Calculated properties

When Sr2FeTaO6 (P21/c) is calculated with r2SCAN+U, the density is 6.73 g/cm³ and the energy above competing phases is -48 meV/atom.
We ran r²SCAN on chalcopyrite MgGeAs2 and found that its bulk modulus is 60 GPa.
When the (101) facet of holmium rhodium antimonide (HoRhSb) (Pnma) is calculated with RPBE, the adsorption energy of whole N2 in RPBE is -0.28 eV.
We ran r²SCAN on the (104) facet of Ti-Hg compound Ti5Hg3 (P4/mmm) and found that its work function is 4.37 eV.
When GaAl4Sb5 (Imm2) is calculated with a fit to the RPA's screening (on r2SCAN's bands), the inverse range of the screening is 1.13 Å⁻¹.
We ran RPBE on the (110) surface of Ag2MgGeS4 (I-4) and found that its adsorption energy of H by RPBE is 0.59 eV.
We ran r²SCAN on the (116) surface of Pd4Au3Ga (I4/mmm) and found that its work function is 4.99 eV.
When CdZnGe2P4 (I-4) is calculated with HSE06, the complexity factor of the holes in HSE06 is 1.5, the hole mass in HSE06, in the lightest direction is 0.45 mₑ, the hole mass in HSE06, in the heaviest direction is 0.52 mₑ, the least vertical distance from the holes' band to the next, near its edge, in HSE06 is 0.00 eV, the assured complexity factor of the holes in HSE06 is 1.5 and the assured density-of-states mass of the holes in HSE06 is 0.63 mₑ.
When Ni2Rh13 (P-1) is calculated with r²SCAN, the volume is 13.4 Å³ per atom.
When NaHoGeO4 (Pnma) is measured, the volume is 13.85 Å³/atom (diffraction). When NaHoGeO4 (Pnma) is calculated with r²SCAN, the volume is 13.7 Å³ per atom.
We ran r²SCAN on the Ca-Ag-Zn compound Ca2AgZn3 (Cm) and found that its mean energy of a set of vacancies is 1.11 eV.
When α-Ga4GeO8 (C2/m) is calculated with r2SCAN+rVV10, the bulk modulus is 177 GPa.
We ran HSE06+D3 on bismuth indium telluride (Bi2In4Te9) (P2_1/m) and found that its computed least direct gap is 1.00 eV, its computed band gap with spin-orbit coupling is 0.69 eV, its density is 7.09 g/cm³ and its energy above competing phases is 42 meV/atom.
When Ag8MnSb7S8 (P1) is calculated with r2SCAN+rVV10, the energy of formation is -0.10 eV per atom.
We ran r2SCAN+rVV10, against HSE06's band edges on H at an interstitial site in BiSeCl (Pnma) and found that its defect's deepest level, from the nearer band edge is 0.30 eV, its defect's donor level, below the conduction-band bottom is 0.30 eV, its defect's acceptor level, above the valence-band top is 2.23 eV and its formation energy of interstitial H⁺ at the valence-band top is -0.30 eV.
We ran an optimally tuned hybrid (PBE-based) on Ag2PbGeS4 (Ama2) and found that its tuned share of exact exchange at short range is 23.0 % and its spread of the Wannier function that it's tuned on is 2.88 Å².